Simulation summary

With r²SCAN0, we obtain for BaMgF4 (#36) (remark: of the electrons alone, at long wavelengths) a refractive index of 1.46 and a double refraction of 0.0256. Experimentally, BaMgF4 (Cmc21) has a refractive index of 1.448 (single crystal, at 644.025 nm, least principal value, 295 K).
With r²SCAN, we obtain for hexagonal VSi2 a formation enthalpy of -0.5 eV per atom. Experimentally, VSi2 (P6422) has a formation enthalpy of -0.434 eV/atom (298 K).
Calculations on akermanite Ca2MgSi2O7 with rev-vdW-DF2 yield an elastic stiffness c33 of 156 GPa, an elastic stiffness c44 of 27.3 GPa and an elastic stiffness c66 of 59.6 GPa. Experimentally, it has a C33 of 151 GPa (295 K, piezoelectric resonance), a C44 of 30 GPa (295 K, piezoelectric resonance) and a C66 of 54 GPa (295 K, piezoelectric resonance).
With r²SCAN, we obtain for CrF2 (P21/c) a μ_spin(Cr) of 3.09 μB. Experiment gives it an ordered moment of 3.96 μB (distorted rutile, for Cr).
With SCAN, we obtain for rocksalt HfC (#225) a formation enthalpy of -1.0 eV per atom. Measurements on it find a formation enthalpy of -52.3 kcal/mol (298 K).
With rev-vdW-DF2, we obtain for B1 AgBr a νTO(Γ) of 84.8 1/cm. When it is measured, the zone-centre TO phonon is 79.5 cm⁻¹ (290 K).
With r²SCANh, we obtain for CrOCl (#59) a volume of 16 A^3/atom.
Calculations on NaInSe2 (#166) with GGA-PBEsol yield a volume of 24 A^3/atom. Measurements on NaInSe2 (R-3m) find a volume of 23.79 Å³/atom (diffraction).
With RPBE, we obtain for ThSi (#62) a formation enthalpy of -0.7 eV per atom. Experimentally, it has a formation enthalpy of -30.6 kcal/mol (298 K).
Calculations on orthorhombic Ta3N5 with AM05 yield an a of 3.877 Å, a length of lattice vector b of 10.211 Å and a c of 10.234 Å. As measured, Ta3N5 (Cmcm) has a = 3.893, b = 10.264, c = 10.264 Å (diffraction, on the paper's own axes).
With rev-vdW-DF2, we obtain for K (Im-3m) an elastic stiffness c33 of 4.2 GPa, an elastic stiffness c44 of 2.7 GPa and an elastic stiffness c66 of 2.7 GPa. As measured, it has a C44 of 1.88 GPa (cubic, single crystal, 295 K).
With r²SCAN0, we obtain for KNO3 phase II a calculated VBM–CBM gap of 6.3 eV.
With optB86b-vdW, we obtain for tetragonal CsAuBr3 perovskite a volume of 34 A^3/atom.
Calculations on YbCl2 (#61) with r²SCANh yield a volume of 25 A^3/atom. In the lab, it shows a volume of 25.61 Å³/atom (diffraction).
With MS2, we obtain for spinel-type K2Zn(CN)4 a modulus of elasticity in shear (isotropic) of 4.46 GPa, an orientation-averaged Young's modulus of 12.4 GPa, a Poisson's ratio (polycrystalline average) of 0.388, an elastic stiffness c11 of 26.0 GPa, an elastic stiffness c12 of 14.6 GPa and an elastic stiffness c13 of 14.6 GPa.
Calculations on BaV2O6·H2O (P212121) with RPBE (remark: it relaxed far from the starting structure) yield a calculated smallest direct band-gap energy Eg,dir of 3.06 eV.